First-principles data

PBEsol run on In3AuSn [Cm], on the lattice of In3CuSn finished: average nearest-neighbor distance ⟨dNN⟩ = 2.909 angstrom, average distance from the Au site to its 6 nearest neighbors = 2.814 angstrom
SCC-DFTB (tight binding) run on hexagonal diamond Si [P6₃/mmc], +1.5% biaxial strain in the (0001) plane finished: lowest q = 0 optical phonon frequency ν_opt (minus sign if imaginary) = 126.5 cm-1
r2SCAN run on Ga7PAs6 [R3] finished: electron effective mass = 0.06 m₀
LDA run on In2PAs [P-4m2] finished: lowest q = 0 optical phonon frequency ν_opt (minus sign if imaginary) = 56.11 cm-1
LDA run on BaBiO2Cl [Cmcm], -1% biaxial strain in the (001) plane finished: hole effective mass mh* harmonically averaged over directions = 2.383 m₀, E_strain = 1.287 meV atom⁻¹, mean biaxial stress (tension positive) = -1.028 GPa
PBE run on ordered LiTa₀.₅Nb₀.₅O₃ [R-3], +2% biaxial strain in the (0001) plane, other dimensions held (remark: doubtful: it includes the strain energy of another functional's geometry) finished: E_strain = -3.973 meV atom⁻¹
PBE+D3(BJ)-ATM run on rutile TiO₂, -0.8% uniaxial strain along [001] finished: mean atomic volume = 10.5 Å³/atom; vs measured: unstrained TiO2 (P42/mnm): volume 10.38 Å³/atom (diffraction)
PBE run on hexagonal MnSb, spins alternating (10-10) planes finished: density ρ = 7.513 g/cm³, average nearest-neighbor distance ⟨dNN⟩ = 2.705 angstrom; vs measured: MnSb (hexagonal, P63/mmc): density 6.71 g/cm³
r2SCAN run on HfWC [P3m1] finished: DOS near EF (about ±0.2 eV) = 0.245 states/eV per atom, average Fermi velocity = 2.345 10⁵ m/s
LDA run on ScIn2GaO6 [R3], -2% uniaxial strain along [1-100] finished: calculated Eg^dir = 2.589 eV
PBE run on CaNi2As2 [I4/mmm] finished: DOS near EF (about ±0.2 eV) = 0.518 states/eV per atom
PBE run on MnFe₄ [I4/mmm], -1% biaxial strain in the (001) plane (remark: doubtful) finished: εzz (z normal to the (001) plane) = 0.751 %
rev-vdW-DF2 run on GeSb₂Te₄, 2D form finished: average nearest-neighbor distance ⟨dNN⟩ = 2.981 angstrom, out-of-plane distance between the outermost atoms = 11.15 angstrom, a-axis length = 4.237 angstrom, mean radius of the first coordination shell around the tellurium site = 3.040 angstrom
PBE+U run on Ba2NiGe2O7 [P21212] finished: mean atomic volume = 16.7 Å³/atom
PBE run on SnZnO₂ [P-6m2] finished: mean atomic volume = 15.9 Å³/atom
PET-OMat-S (machine-learned potential) run on CuI [P3m1] (remark: doubtful: it includes the strain energy of another functional's geometry) finished: E − EWZ = 2.72 meV atom⁻¹
PBEsol run on In₅AlP₄As₂ [P3m1], -1% biaxial strain in the (0001) plane finished: E_strain = 2.317 meV atom⁻¹, mean biaxial stress (tension positive) = -1.418 GPa
PBEsol run on TiNi4As2 [P42/mnm], -1.5% uniaxial strain along [110] finished: DOS near EF (about ±0.4 eV) = 0.790 states/eV per atom, E_strain = 1.596 meV atom⁻¹, uniaxial tensile stress (negative in compression) = -2.826 GPa
PBEsol run on fluorite-type LuH₂ [Fm-3m] finished: formation energy = -0.74 eV per atom; vs measured: formation enthalpy -208 kJ/mol
PBEsol run on Mn2NF2Cl [Pmmm] (remark: not the ground state) finished: formation energy = -1.23 eV per atom
r2SCAN run on NiO₈Cl₂, 2D form, +1% biaxial strain in its plane finished: ionization potential (IP) = 8.69 eV
PBEsol run on ZrSnTe₄, 2D form, +1.6% biaxial strain in its plane (remark: doubtful) finished: DOS near EF (about ±0.2 eV) = 0.329 states/eV per atom
PBE run on ordered Si₀.₅Ge₀.₂₅Sn₀.₂₅ [P3m1] finished: mean atomic volume = 24.9 Å³/atom
r2SCAN run on cubic CaTiO₃ finished: mean atomic volume = 11.5 Å³/atom; vs measured: CaTiO3 (Pnma): volume 11.18 Å³/atom (diffraction)